Calculations on MgZn3O4 (Amm2) with GGA-PBEsol yield a lattice constant a of 3.264 Å, a lattice constant b of 7.797 Å, a lattice constant c of 7.791 Å, a density of 4.765 g/cm³, a mean distance to the nearest neighbour of 1.944 Å and a shortest distance from Zn to its first shell of neighbours of 1.940 Å. Calculations on cubic BaHfS3 with GGA-PBEsol (remark: without LO-TO splitting) yield a highest zone-center phonon frequency of 347 cm⁻¹. Calculations on CrVAsP (P3m1) (at p = 1.5 GPa) with PET-OMat-S (machine-learned potential) yield a volume of 13.7 Å³ per atom. With PET-MAD-S 1.6 (machine-learned potential), we obtain for PbSiGe2 (P-4m2) a volume of 26.3 Å³ per atom. Calculations on a nanosheet of BiSbSeTe2 with GGA-PBE yield a lowest optical phonon at the zone centre (negative if imaginary) of 35.47 cm⁻¹. With GGA-PBEsol, we obtain for hcp Ti (at p = 16 GPa) a density of states within about 0.2 eV of the Fermi level of 0.974 states/eV per atom, a mean Fermi velocity of 2.930 10⁵ m/s, a Drude plasma energy (mean over directions) of 4.359 eV, a Drude plasma energy (in the basal plane) of 4.277 eV, a Drude plasma energy (along c) of 4.519 eV and a resistivity times mean free path, ρλ (mean over directions) of 10.26 10⁻¹⁶ Ω m². Experiment gives Ti (P63/mmc) at ambient pressure a plasma energy of 2.52 eV (Drude fit by eye to infrared optical constants). With HSE06, we obtain for CuAlO2 (R3m) a computed band gap of 0.00 eV. Calculations on Cd3MnO4 (Pm-3m) with GGA-PBEsol yield a largest spin moment on one atom of 4.396 μB. With r²SCAN+rVV10, we obtain for PdCuAuSn (Pmm2) (biaxially strained by -2.4% in the (100) plane) a density of states within about 0.2 eV of the Fermi level of 0.330 states/eV per atom. With HSE06@PBE, we obtain for Cs2Sn2Cl3Br3 (P-4m2) a computed smallest direct gap of 1.435 eV. Measurements on CsSnCl1.5Br1.5 (alloy, Pm-3m) find a band gap of 2.26 eV (diffuse reflectance). With vdW-DF-cx, we obtain for a nanosheet of MoSSe (strained +3% along both in-plane axes) a mean electron effective mass of 0.47 electron masses. With HSEsol, we obtain for a nanosheet of CrI3 a largest spin moment on one atom of 3.156 μB. Calculations on δ-Ni2Al3 with r²SCAN yield a density of states within about 0.2 eV of the Fermi level of 0.236 states/eV per atom. Calculations on anhydrite (CaSO4) (Cmcm) (uniaxially strained by +1.6% along [100], zero transverse strain) with MACE-MPA-0 (machine-learned potential) yield an energy relative to the unstrained cell of 1.004 meV/atom and a uniaxial stress, positive in tension of 1.460 GPa. Calculations on MnGa2PbO6 (P-6m2) with GGA-PBEsol yield a formation energy of -1.27 eV per atom. With mBJ, we obtain for MgSnZn2O4 (P-42m) (-0.8% uniaxial strain parallel to [001]) (remark: doubtful) a hole mass (harmonic mean over directions) of 1.962 m_e. With PET-OMat-S (machine-learned potential), we obtain for Co2GeSi (Pmn21) a formation energy of -0.35 eV per atom. Calculations on In3Ga2AlN6 (P3m1) with PET-OMat-S (machine-learned potential) yield a lowest optical phonon at the zone centre (negative if imaginary) of 54.23 cm⁻¹. With r²SCAN, we obtain for a nanosheet of ZrCl (strained +1.6% along both in-plane axes) (remark: without LO-TO splitting) a highest zone-center phonon frequency of 302 cm⁻¹. With rigid-ion Morse (force field), we obtain for GeZrO4 (P2_1/c) a bulk modulus of 264 GPa. In experiments on GeZrO4 (I41/a), the bulk modulus is 238 GPa (high-pressure angle-dispersive powder X-ray diffraction). With PET-MAD-S 1.6 (machine-learned potential), we obtain for TiRuIrAl (P4mm) (+1.5% uniaxial strain parallel to [001]) an energy relative to the unstrained cell of 3.659 meV/atom and a uniaxial stress, positive in tension of 5.214 GPa. With r²SCAN, we obtain for AuVO4 (C2/c) a net magnetic moment of 0.00 μB per atom. Calculations on Pb4Nb2O9 (P-3m1) (at p = 8 GPa) with PBE0@PBE yield a computed band gap of 3.52 eV. Calculations on BiTe (R-3m) with PET-OMat-S (machine-learned potential) (remark: doubtful: it includes the strain energy of another functional's geometry) yield an energy relative to the P-3m1 structure of 129.8 meV/atom.